DFT results

## GeHfCSn in R3m
DFT-LDA results
cell volume per atom: 20.0 Å³/atom

## In2AlGaNAs3 in R3m, rhombohedral
DFT (PBE) results
crystal density: 5.096 g/cc
⟨d_NN⟩: 2.392 Å
a: 3.990 Å
lattice constant c: 40.07 Å
mean distance between the nitrogen site and the 4 closest atoms: 2.304 Å

## melilite-type Eu2MnSi2O7
PBE+U results
net magnetization: 0.75 μ_B/atom
experimental value: saturation moment per atom = 0.75 μB (powder, M(H) up to 9 T at 1.8 K)

## molybdenum diselenide in Pa-3, cubic
DFT (PBE) results
electronic density of states near the Fermi level (within about 0.4 eV): 0.474 states/eV per atom
spin polarization around the Fermi energy: -23.65 %
largest local magnetic moment (spin contribution): 1.517 μ_B